tetragonal Sr2Fe2OSe2F2 [No. 139] | rVV10 | magnetic moment 0.84 Bohr magnetons per atom
rhombohedral Co3Ge2 [No. 166] | optB88-vdW | magnetic moment 0.22 Bohr magnetons per atom
CrSiTe3 [R-3] | HISS | magnetic moment 0.60 Bohr magnetons per atom; vs experiment: saturation moment per atom 0.6 μB (layered van der Waals honeycomb, single crystal, 2 K, isothermal magnetization)
hexagonal Mn3Ge [P63/mmc], -0.75% uniaxial strain along [0001] | HSE06 | magnetic moment 3.17 Bohr magnetons per atom; vs experiment: unstrained Mn3Ge (D0_22, I4/mmm): saturation moment per atom 0.23 μB (298 K, composition Mn3.4Ge)
tetragonal FeNi5Ga2 [No. 139] | HSEsol (remark: doubtful: it relaxed to a cell whose proportions differ from the given one's by over 8%) | magnetic moment 0.77 Bohr magnetons per atom
triclinic Ba2LaRuO6 [No. 2], +1% biaxial strain in the (100) plane, other dimensions held | r2SCAN (remark: not the ground state) | magnetic moment 0.30 Bohr magnetons per atom
GdCuO2 [P63/mmc] | LDA+U | magnetic moment 1.75 Bohr magnetons per atom
tetragonal SmIr2Sn2 [No. 139] | HSEsol | magnetic moment 1.21 Bohr magnetons per atom
CoPdAg2In [P3m1], +2.4% biaxial strain in the (0001) plane | PBEsol+SOC | magnetic moment 0.39 Bohr magnetons per atom
BaCuAuF6 [C2] | r2SCAN-L | magnetic moment 0.00 Bohr magnetons per atom
orthorhombic FePd [No. 70] | BEEF-vdW | magnetic moment 1.66 Bohr magnetons per atom; vs experiment: Fe0.5Pd0.5 (alloy, Fm-3m): saturation moment per atom 1.586 μB
hexagonal VAuGa [No. 189], on the lattice of VIrGa | LDA | magnetic moment 0.00 Bohr magnetons per atom
orthorhombic Zr2MnTi3Nb3Au3 [No. 35] | r2SCAN | magnetic moment 0.20 Bohr magnetons per atom
L12 Ni3Fe | mBEEF | magnetic moment 1.33 Bohr magnetons per atom; vs experiment: saturation moment per atom 1.2 μB (Cu3Au type, 0 K, ordered state)
hexagonal PuCl3 [No. 176], +3% biaxial strain in the (0001) plane | BLYP+U | magnetic moment 1.25 Bohr magnetons per atom
rhombohedral Y2VPt3 [No. 166] | PBEsol | magnetic moment 0.11 Bohr magnetons per atom